At the DFT-r2SCAN level, Ba$_{2}$TiTaO$_{6}$ (space group Fm$\bar{3}$m) (under 3 GPa pressure) shows a volume of 13.1 Å³/atom.
According to DFT-r2SCAN, Zr$_{2}$Ni$_{4}$GaSb (space group P$\bar{3}$m1) has a volume of 15.1 Å³/atom.
According to HSE06+D3, C$_{16}$H$_{48}$Ge$_{4}$In$_{2}$P$_{2}$ (space group P$\bar{1}$) has a volume of 10.4 Å³/atom.
At the DFT-PBEsol level, WMoIr2Ni4 (space group Amm2) shows a volume of 12.6 Å³/atom.
According to DFT-r2SCAN, NiMo$_{8}$ (space group I4/mmm) has a volume of 15.2 Å³/atom.
At the DFT-PBEsol level, zinc orthosilicate-II (under 2.5 GPa pressure) shows a volume of 11.2 Å³/atom. When Zn2SiO4 (R-3) at ambient pressure is measured, the volume is 12.46 Å³/atom (diffraction).
According to DFT-r2SCAN, Hg$_{2}$Ge$_{2}$Sb$_{3}$P (space group C2) has a volume of 29.0 Å³/atom.
According to DFT-r2SCAN, Ir2Si (space group P-62m) has a volume of 14.0 Å³/atom.
According to DFT-HSE06, tetragonal perovskite strontium tin oxide (under 6 GPa pressure) has a volume of 12.8 Å³/atom. In the lab, SrSnO3 (Pnma) at ambient pressure shows a volume of 13.07 Å³/atom (diffraction).
At the DFT-HSE06 level, Sc$_{2}$Co$_{4}$MgZn (space group Amm2) shows a volume of 13.5 Å³/atom.
According to DFT-r2SCAN, UNiSn$_{2}$ (space group P4/nmm) (remark: not the ground state; doubtful) has a volume of 22.1 Å³/atom.
At the HSE06+D3 level, SeO$_{2}$Cl$_{2}$ (space group Fdd2) (remark: doubtful: it relaxed to a cell whose proportions differ from the given one's by over 8%) shows a volume of 24.5 Å³/atom.
According to SevenNet-l3i5 (machine-learned potential), Sn4CGe3 (space group P3m1) has a volume of 26.0 Å³/atom.
At the SOGGA level, CoNi$_{4}$Al$_{5}$ (space group P3m1) (under 2 GPa pressure) shows a volume of 12.2 Å³/atom.
At the DFT-r2SCAN level, Ba2IrScO6 (space group Fm-3m) shows a volume of 13.6 Å³/atom.
At the r²SCAN+D3(BJ) level, NbWSe4 (space group Pm) shows a volume of 21.1 Å³/atom.
According to DFT-PBEsol, Mn4Pd4Pt5 (space group I4/m) has a volume of 14.4 Å³/atom.
According to r²SCAN+rVV10, AgCuZnSiSe4 (space group I-4) has a volume of 22.3 Å³/atom.
At the vdW-DF2 level, LaPt$_{4}$AuGa$_{2}$ (space group R$\bar{3}$m) shows a volume of 21.2 Å³/atom.
According to SevenNet-l3i5 (machine-learned potential), CoNi5 (space group P2/m) has a volume of 10.8 Å³/atom.
At the r²SCAN+D3(BJ) level, WTi2S2Se4 (space group P3m1) (-2% biaxial strain in the (0001) plane) shows a volume of 20.5 Å³/atom.
At the DFT-PBEsol level, CaTiCl$_{6}$ (space group R$\bar{3}$) shows a volume of 24.6 Å³/atom.
According to DFT-PBEsol, PbSn$_{4}$Te$_{5}$ (space group I4/m) has a volume of 31.6 Å³/atom.
At the DFT-r2SCAN level, SrNiPdSi (space group P$\bar{3}$m1) shows a volume of 19.8 Å³/atom.